formula & symmetry & experimental value & functional & result \\
\hline
Ba$_3$SbTe & P3m1 & - & vdW-DF3-opt2 & net magnetic moment μ 0.00 Bohr magnetons per atom \\
antiperovskite Mg$_3$SbN & - & Mg3SbN (Pm-3m): smallest direct gap 1.3 eV (film, 295 K, optical absorption onset) & HSE & calculated E$_{gap}$ 1.44 eV \\
KCuHfTe$_3$ & Cmcm & - & r2SCAN+rVV10 & shear modulus 20 GPa; Young's modulus (Y) 49 GPa \\
ScZrCoAl$_3$(10$\bar{1}$0) surface & P$\bar{3}$m1 & - & r²SCAN & specific surface energy 1.67 J m-2 \\